Computed values

Q: What does GGA-PBEsol give for AuCoSn2 in #156?
A: The cell volume per atom is 19.1 A^3/atom.

Q: What does GGA-PBE give for γ-titanium aluminide?
A: The cell volume per atom is 16.2 A^3/atom.

Q: What does LAK give for Ga2Hg3Pt3 in #25?
A: The density of electronic states g(E) within roughly 0.2 eV on either side of the Fermi level is 0.306 states/eV per atom.

Task: estimate the GGA-PBE result for Ir2MoSi2Zr in #26 (at 4 GPa).
Answer: density of electronic states g(E) within roughly 0.4 eV on either side of the Fermi level 0.496 states/eV per atom

Q: What does PBE+U give for O6Sr2TiZr in #99?
A: The computed Eg (direct) is 2.686 eV.

Q: What does PBE0@PBE give for Ge7Se8Sn in #8?
A: The computed Eg (direct) is 2.113 eV.

Q: What does HSE06@PBE give for B20 GeRu in #198 (remark: doubtful: the step to a band edge, which was taken from another method's bands, may not hold here)?
A: The computed Eg is 0.21 eV.
In the lab, it shows a band gap of 0.15 eV (B20 cubic, ceramic, electrical resistivity).

Q: What does PBE0@PBE give for rubidium hexafluoroantimonate in #148?
A: The computed Eg is 8.27 eV.

Q: What does GW (G0W0@PBE) give for half-Heusler BiNiY?
A: The computed Eg (direct) is 1.091 eV.

Task: estimate the PW91 result for Li2AuSn in F-43m.
Answer: density of electronic states g(E) within roughly 0.2 eV on either side of the Fermi level 0.261 states/eV per atom and Fermi-surface average of vF 10.29 10⁵ m/s

Q: What does GGA-PBE give for CuSiP2 in I-42d (+2.4% biaxial strain in the (001) plane, other dimensions held)?
A: The density of electronic states g(E) within roughly 0.2 eV on either side of the Fermi level is 0.587 states/eV per atom and the average in-plane normal stress (+ tensile, − compressive) is 4.240 GPa.

Q: What does PBE+D3(BJ) give for Se10Ti4Zr in #164?
A: The ΔHf is -1.15 eV per atom.

Task: estimate the PET-OMat-S (machine-learned potential) result for BaMnPAs in I4/mmm (+1.6% biaxial strain in the (110) plane).
Answer: cell volume per atom 22.6 A^3/atom

Q: What does GGA-PBEsol give for Al4CoNiRu2 in #166?
A: The density of electronic states g(E) within roughly 0.2 eV on either side of the Fermi level is 0.218 states/eV per atom.

Q: What does GGA-PBE give for Al3InO8Zn2 in #8 (+2% uniaxial strain along [100], other dimensions held)?
A: The conduction-band effective mass is 0.28 m_e.

Task: estimate the SevenNet-0+D3(BJ) (machine-learned potential) result for Al3Ga5S2Se6 in #156.
Answer: lowest Γ-point phonon frequency excluding acoustic modes (imaginary reported as negative) 10.93 1/cm

Q: What does LDA give for MgN2 in I4/mmm?
A: The cell volume per atom is 9.5 A^3/atom.

Q: What does PBEsol0 give for GeSi in #156 (+1.6% biaxial strain in the (0001) plane)?
A: The computed Eg (direct) is 1.420 eV.

Q: What does RPBE give for rutile-type cobalt(II) fluoride (remark: not the ground state)?
A: The cell volume per atom is 12.6 A^3/atom.
When CoF2 (P42/mnm) is measured, the volume is 11.68 Å³/atom (293 K, diffraction).

Task: estimate the GFN1-xTB (tight binding) result for CGe9 in #8.
Answer: density of electronic states g(E) within roughly 0.2 eV on either side of the Fermi level 0.051 states/eV per atom

Q: What does PET-OMat-S (machine-learned potential) give for BaMnPbBi in Imm2 (+2.4% uniaxial strain along [001]) (remark: doubtful: it relaxed to a cell whose proportions differ from the given one's by over 8%)?
A: The E_strained − E_unstrained is 0.789 meV per atom and the stress along the uniaxial loading direction (positive for tension) is 0.344 GPa.

Q: What does PBE+D3 give for SSe3Zn4 in #8 (Cm order with 46% unlike pairs)?
A: The computed Eg is 1.44 eV.

Task: estimate the rev-vdW-DF2 result for FPbSbSn in #38.
Answer: computed Eg 0.00 eV

Q: What does GGA-PBE give for AlGaN2 in #156 (+2.4% biaxial strain in the (0001) plane)?
A: The computed Eg (direct) is 2.367 eV.